DFT results

| Compound | Symmetry | System | Theory | Remark | Theoretical energy band gap [eV] | measured |
|---|---|---|---|---|---|---|
| AlB3As4 | R3m | at 10 GPa | hybrid DFT (HSE06) | doubtful | 0.27 | - |
| Mg2Hg2SSeTe2 | Cmm2 | - | DFT-LDA | - | 0.44 | - |
| BaV2As2O11 | R-3m | - | hybrid DFT (HSE06) | - | 1.72 | - |
| molybdenum oxide Mo2O3 | R-3c | uniaxially strained by +1.5% along [11-20] | PBEsol+DMFT | - | 0.00 | - |
| barium calcium osmium oxide BaCaOsO6 | P3 | - | hybrid DFT (HSE06) | - | 2.20 | - |
| Ga2BAs2Sb | Imm2 | - | GW (G0W0@r2SCAN) | - | 1.29 | - |
| barium lanthanum tantalum oxide Ba2LaTaO6 | R-3 | uniaxially strained by +1.6% along [1-100] | hybrid DFT (HSE06) | doubtful: the cells may differ in a second way, such as a distortion that only some of them made, so their differences needn't come from the stated change | 5.08 | - |
| magnesium zinc oxide MgZn3O4 | Amm2 | - | M08-SO | - | 5.61 | MgZn3O4 (alloy, P63mc): band gap = 3.83 eV (film, optical absorption) |
| α-V2O5 | Pmmn | [010]–[100] shear strain: +1.5% | r2SCAN+D3(BJ)-ATM | - | 2.13 | unstrained V2O5 (Pmmn): band gap = 2.2 eV (indirect) |
| Ti-Fe-Ir-Ga compound Ti3FeIrGa3 | P-6 | - | DFT (PBEsol) | - | 0.00 | - |
| indium gallium arsenide In5GaAs6 | C222 | - | hybrid DFT (HSE06) | - | 0.51 | - |
| spinel Mg2GeO4 | - | - | GLLB-SC | - | 6.19 | Mg2GeO4 (spinel, Fd-3m): optical gap = 5.1 eV (film, spectroscopic ellipsometry) |
| RbTcF6 | Fm-3m | +3% biaxial strain in the (110) plane | HSE12s | doubtful | 2.88 | - |
| manganese hafnium bromide MnHfBr6 | R-3 | - | HISS | - | 4.18 | - |
| La-Zn compound La2Zn3 | P-3m1 | keeping the Sr2Zn3 lattice | DFT (PBEsol) | - | 0.00 | - |
| cadmium mercury beryllium telluride CdHgBe2Te4 | P3m1 | - | hybrid DFT (HSE06) | - | 1.32 | - |